Relaxed structures from a DFT study of Gd on Zr's site in ZrO2 (P42/nmc)

They can include metastable forms and reference structures, such as a clean host or a free molecule. Learned potentials proposed many of the starting structures, and made any amorphous part.

A periodic cell (GdO96Zr47, charge +1), relaxed in r2SCAN:
144
Lattice="0 -7.2017 10.4544 7.2017 -10.8025 0 7.2017 10.8025 0" pbc="T T T"
O 8.085 -6.131 0.222
O 8.104 -2.671 0.232
O 4.415 0.894 0.201
O 8.105 7.908 0.232
O 4.613 -6.365 0.27
O 11.799 -2.663 0.28
O 4.393 -2.644 0.27
O 8.104 0.893 0.257
O 11.781 0.887 0.253
O 4.394 4.426 0.27
O 8.111 4.455 0.263
O 7.984 -9.914 1.332
Zr 4.503 -4.5 1.279
Zr 11.7 -4.52 1.296
Zr 8.115 -4.39 1.344
Zr 4.527 -0.879 1.323
Zr 8.12 -0.897 1.318
Zr 11.708 -0.907 1.338
Zr 4.53 2.665 1.339
Zr 8.119 2.675 1.326
Zr 11.715 2.687 1.331
Zr 8.102 -7.806 1.35
Zr 0.904 -1.216 1.358
Zr 8.105 6.175 1.364
O 2.703 -4.521 2.344
O 6.316 -4.513 2.336
O 6.323 -0.992 2.335
O 6.329 2.768 2.348
O 6.283 -8.043 2.39
O 9.922 -8.038 2.368
O 9.899 -4.513 2.351
O 2.731 -0.994 2.369
O 13.481 -1.01 2.383
O 9.91 -0.91 2.362
O 9.914 2.68 2.355
O 6.312 6.283 2.351
O 8 -9.938 2.8
O 4.651 0.892 2.766
O 4.479 -6.277 2.876
O 8.106 -6.294 2.88
O 4.523 -2.762 2.886
O 11.681 -2.761 2.888
O 0.91 -2.734 2.894
O 8.127 -2.716 2.874
O 8.096 0.888 2.866
O 11.684 0.882 2.875
O 4.521 4.524 2.889
O 8.124 4.497 2.928
Zr 6.275 -6.3 3.925
Zr 9.939 -6.317 3.934
Zr 2.747 -2.705 3.934
Zr 6.311 -2.703 3.924
Zr 9.913 -2.717 3.941
Zr 13.478 -2.71 3.944
Gd 2.772 0.884 3.942
Zr 6.327 0.9 3.948
Zr 9.874 0.9 3.949
Zr 6.177 -9.909 4
Zr 2.723 -6.286 3.955
Zr 6.3 4.498 3.955
O 6.241 -11.71 4.979
O 6.241 -8.105 4.975
O 2.695 -4.483 4.989
O 6.305 -4.503 4.956
O 9.904 -4.525 4.978
O 13.492 -4.512 4.977
O 6.349 -0.898 4.953
O 9.91 -0.908 4.966
O 6.331 2.687 4.973
O 9.913 2.703 4.968
O 9.908 -8.007 5.085
O 2.699 -1.025 5.096
O 8.033 -9.914 5.436
O 4.496 -9.91 5.49
O 4.495 -6.288 5.474
O 8.033 -6.31 5.492
O 11.753 -6.305 5.488
O 0.812 -2.716 5.513
O 4.574 -2.702 5.491
O 8.116 -2.712 5.496
O 11.689 -2.713 5.497
O 4.554 0.886 5.514
O 8.143 0.905 5.503
O 8.105 4.504 5.602
Zr 8.12 -11.714 6.532
Zr 4.516 -8.092 6.53
Zr 8.121 -8.116 6.514
Zr 11.671 -8.105 6.541
Zr 4.52 -4.492 6.522
Zr 8.099 -4.513 6.518
Zr 11.693 -4.51 6.526
Zr 8.097 -0.911 6.535
Zr 0.888 -4.476 6.582
Zr 4.481 -0.916 6.566
Zr 11.701 -0.921 6.558
Zr 8.094 2.685 6.584
O 6.305 -11.728 7.58
O 9.892 -11.704 7.636
O 2.721 -8.069 7.587
O 6.314 -8.123 7.571
O 9.885 -8.144 7.623
O 2.729 -4.537 7.589
O 6.311 -4.493 7.577
O 9.889 -4.491 7.576
O 13.47 -4.533 7.6
O 6.307 -0.895 7.582
O 9.891 -0.887 7.582
O 6.273 2.732 7.593
O 4.555 -6.315 8.05
O 8.108 -13.541 8.108
O 4.49 -9.898 8.101
O 8.098 -9.924 8.084
O 8.108 -6.313 8.099
O 11.642 -6.315 8.078
O 4.488 -2.705 8.105
O 8.098 -2.694 8.115
O 11.703 -2.7 8.106
O 4.504 0.897 8.121
O 8.097 0.928 8.111
O 0.889 -6.306 8.32
Zr 6.295 -9.888 9.114
Zr 9.9 -9.896 9.14
Zr 2.792 -6.309 9.089
Zr 6.324 -6.312 9.136
Zr 13.402 -6.315 9.113
Zr 6.292 -2.732 9.132
Zr 9.902 -2.73 9.129
Zr 6.298 -13.495 9.162
Zr 2.696 -9.918 9.167
Zr 9.873 -6.314 9.163
Zr 2.696 -2.703 9.179
Zr 6.298 0.876 9.165
O 6.512 -15.355 10.205
O 6.207 -11.65 10.171
O 9.979 -11.667 10.208
O 2.45 -8.052 10.197
O 6.275 -8.092 10.191
O 9.927 -8.097 10.218
O 2.442 -4.566 10.199
O 6.276 -4.529 10.198
O 9.936 -4.521 10.198
O 6.218 -0.969 10.182
O 10.004 -0.96 10.176
O 6.517 2.727 10.204

A periodic cell (GdO40Zr19, charge +1), relaxed in r2SCAN with forces of up to 0.39 eV/Å left:
60
Lattice="3.6008 7.2017 -5.2272 3.6008 7.2017 5.2272 7.2017 -3.6008 -5.2272" pbc="T T T"
O 9.91 2.652 -8.111
O 8.136 4.502 -7.597
Zr 6.269 4.54 -6.497
Zr 9.915 4.507 -6.528
O 5.959 2.611 -5.513
O 9.841 2.736 -5.483
O 9.829 6.276 -5.486
O 6.263 6.416 -5.451
O 13.538 9.912 -5.508
O 8.1 8.137 -5.061
O 8.03 0.948 -5.011
O 7.918 4.478 -4.981
O 4.57 4.669 -5.007
O 11.659 8.05 -5.016
Zr 4.486 6.472 -3.951
Zr 8.119 -0.787 -3.862
Zr 8.131 2.729 -3.885
Zr 4.507 3.023 -3.85
Zr 8.086 6.343 -3.931
Zr 11.765 6.252 -3.893
Zr 11.737 9.81 -3.934
Zr 8.135 9.903 -3.92
O 4.389 0.921 -3.798
O 6.298 -0.793 -2.852
O 9.917 2.761 -2.88
O 6.276 6.295 -2.884
O 9.943 6.271 -2.896
O 6.297 9.965 -2.852
O 9.958 9.965 -2.877
O 6.325 2.721 -2.846
O 2.696 2.753 -2.754
O 4.388 8.144 -2.477
O 8.199 8.121 -2.462
O 8.15 0.945 -2.365
O 8.097 4.552 -2.384
O 11.731 8.115 -2.404
O 8.095 11.696 -2.373
O 4.46 0.933 -2.314
O 4.52 4.523 -2.341
Zr 9.968 8.136 -1.416
Zr 6.39 0.891 -1.274
Zr 2.718 4.535 -1.276
Zr 6.338 4.512 -1.281
Zr 9.861 4.565 -1.329
Gd 6.264 8.109 -1.336
Zr 6.362 11.706 -1.287
Zr 2.589 0.992 -1.234
O 9.564 6.441 -0.296
O 6.283 2.702 -0.247
O 2.683 2.758 -0.177
O 6.447 6.236 -0.117
O 6.443 9.995 -0.102
O 0.796 1.061 0.183
O 8.161 4.364 0.201
O 4.487 4.538 0.247
O 4.478 8.095 0.245
Zr 4.555 6.296 1.337
Zr 8.09 6.017 1.361
O 6.294 6.233 2.457
O 4.509 8.114 2.841

A periodic cell (GdO40Zr19, charge +1), relaxed in HSE06 with forces of up to 0.11 eV/Å left:
60
Lattice="3.6008 7.2017 -5.2272 3.6008 7.2017 5.2272 7.2017 -3.6008 -5.2272" pbc="T T T"
O 9.863 2.485 -8.139
O 8.148 4.526 -7.626
Zr 6.277 4.536 -6.56
Zr 9.794 4.597 -6.444
O 6.368 2.689 -5.584
O 9.842 2.772 -5.556
O 6.1 6.393 -5.478
O 9.899 6.384 -5.471
O 13.763 9.92 -5.531
O 8.049 8.146 -5.056
O 8.138 1.02 -5.034
O 4.611 4.359 -5.038
O 8.052 4.624 -5.036
O 11.703 8.167 -5.019
Zr 8.093 2.824 -3.993
Zr 8.139 -0.617 -3.89
Zr 4.5 2.586 -3.943
Zr 4.51 5.993 -3.894
Zr 11.738 6.343 -3.934
Zr 8.11 6.416 -3.917
O 4.357 8.086 -3.861
Zr 8.128 9.906 -3.926
Zr 11.715 9.906 -3.927
O 2.718 2.663 -2.857
O 6.313 2.656 -2.944
O 9.88 2.765 -2.947
O 6.326 6.231 -2.867
O 9.892 6.16 -2.914
O 6.343 9.971 -2.854
O 9.924 10.048 -2.942
O 6.311 -0.814 -2.848
O 8.267 8.102 -2.498
O 4.535 0.931 -2.418
O 8.143 0.929 -2.386
O 4.507 4.445 -2.382
O 8.053 4.447 -2.413
O 4.37 8.04 -2.435
O 11.642 8.016 -2.407
O 8.11 11.796 -2.385
Zr 2.787 0.907 -1.388
Zr 6.327 0.945 -1.358
Zr 9.834 4.468 -1.43
Zr 2.65 4.507 -1.311
Zr 6.299 4.495 -1.34
Zr 9.942 8.043 -1.294
Gd 6.364 8.071 -1.287
Zr 6.347 11.696 -1.302
O 2.424 2.603 -0.266
O 6.251 2.736 -0.296
O 10.137 6.22 -0.28
O 6.299 9.999 -0.153
O 6.271 6.118 -0.137
O 4.278 4.465 0.241
O 8.232 4.454 0.196
O 8.207 8.005 0.222
O 4.456 8.114 0.283
Zr 8.136 6.209 1.31
Zr 4.521 6.284 1.313
O 6.365 6.313 2.37
O 4.525 8.042 3.004

A periodic cell (GdO40Zr19, charge +1), relaxed in DD-RSH-CAM:
60
Lattice="3.6008 7.2017 -5.2272 3.6008 7.2017 5.2272 7.2017 -3.6008 -5.2272" pbc="T T T"
O 9.859 2.471 -8.156
O 8.147 4.534 -7.615
Zr 6.276 4.536 -6.558
Zr 9.784 4.604 -6.442
O 6.378 2.688 -5.6
O 9.83 2.778 -5.574
O 6.1 6.389 -5.488
O 9.892 6.388 -5.484
O 13.759 9.914 -5.541
O 8.14 1.018 -5.021
O 4.619 4.357 -5.023
O 8.056 4.622 -5.024
O 8.044 8.147 -5.042
O 11.696 8.17 -5.007
Zr 8.097 2.826 -3.995
Zr 8.143 -0.62 -3.889
Zr 4.498 2.583 -3.936
Zr 4.509 5.993 -3.893
Zr 11.737 6.347 -3.938
Zr 8.114 6.417 -3.918
Zr 8.131 9.91 -3.931
Zr 11.713 9.906 -3.929
O 4.356 8.085 -3.842
O 6.316 2.653 -2.962
O 9.881 2.769 -2.961
O 9.924 10.061 -2.96
O 6.311 -0.803 -2.862
O 2.714 2.662 -2.868
O 9.893 6.148 -2.928
O 6.327 6.226 -2.88
O 6.348 9.97 -2.866
O 8.285 8.097 -2.493
O 4.533 0.939 -2.401
O 8.147 0.92 -2.376
O 8.054 4.438 -2.399
O 4.506 4.451 -2.374
O 4.361 8.036 -2.427
O 11.643 8.01 -2.396
O 8.111 11.801 -2.371
Zr 2.785 0.909 -1.384
Zr 6.329 0.947 -1.364
Zr 9.838 4.464 -1.433
Zr 2.651 4.513 -1.308
Zr 6.297 4.491 -1.348
Zr 9.95 8.041 -1.289
Gd 6.368 8.068 -1.286
Zr 6.348 11.697 -1.306
O 2.419 2.607 -0.276
O 6.246 2.737 -0.314
O 10.133 6.221 -0.289
O 6.3 10.011 -0.158
O 6.27 6.104 -0.143
O 8.239 4.454 0.209
O 8.212 8.007 0.239
O 4.266 4.469 0.258
O 4.454 8.114 0.296
Zr 8.133 6.208 1.315
Zr 4.523 6.284 1.314
O 6.363 6.315 2.361
O 4.526 8.037 3.018

A periodic cell (GdO40Zr19, charge +1), relaxed in r2SCAN with forces of up to 0.56 eV/Å left:
60
Lattice="3.6008 7.2017 -5.2272 3.6008 7.2017 5.2272 7.2017 -3.6008 -5.2272" pbc="T T T"
O 9.866 2.486 -8.132
O 8.156 4.516 -7.645
Zr 6.283 4.532 -6.566
Zr 9.803 4.606 -6.445
O 6.374 2.683 -5.576
O 9.838 2.775 -5.55
O 6.098 6.396 -5.466
O 9.899 6.39 -5.453
O 13.762 9.925 -5.518
O 4.611 4.355 -5.054
O 8.053 8.147 -5.066
O 8.139 1.013 -5.047
O 8.043 4.626 -5.046
O 11.71 8.168 -5.033
Zr 8.093 2.823 -3.996
Zr 8.144 -0.62 -3.885
Zr 4.499 2.582 -3.945
Zr 4.511 5.993 -3.894
Zr 11.734 6.343 -3.937
Zr 8.098 6.417 -3.915
O 4.36 8.086 -3.854
Zr 8.125 9.909 -3.925
Zr 11.714 9.907 -3.925
O 6.314 2.653 -2.935
O 9.878 2.763 -2.94
O 6.317 6.245 -2.853
O 9.883 6.159 -2.902
O 9.921 10.045 -2.929
O 6.32 -0.819 -2.831
O 2.717 2.672 -2.849
O 6.341 9.956 -2.838
O 8.254 8.106 -2.5
O 4.537 0.923 -2.426
O 8.149 0.946 -2.393
O 4.51 4.43 -2.39
O 8.045 4.452 -2.425
O 4.386 8.034 -2.413
O 11.637 8.016 -2.425
O 8.109 11.799 -2.397
Zr 2.79 0.905 -1.39
Zr 6.334 0.953 -1.356
Zr 9.829 4.466 -1.434
Zr 2.652 4.508 -1.313
Zr 6.296 4.499 -1.339
Zr 9.938 8.039 -1.298
Gd 6.37 8.07 -1.284
Zr 6.35 11.699 -1.305
O 2.426 2.595 -0.253
O 6.251 2.74 -0.278
O 10.131 6.216 -0.263
O 6.3 9.989 -0.152
O 6.271 6.132 -0.136
O 4.273 4.469 0.234
O 8.223 4.455 0.176
O 8.206 8.003 0.211
O 4.456 8.116 0.259
Zr 8.142 6.207 1.306
Zr 4.523 6.292 1.31
O 6.368 6.306 2.376
O 4.525 8.041 2.987
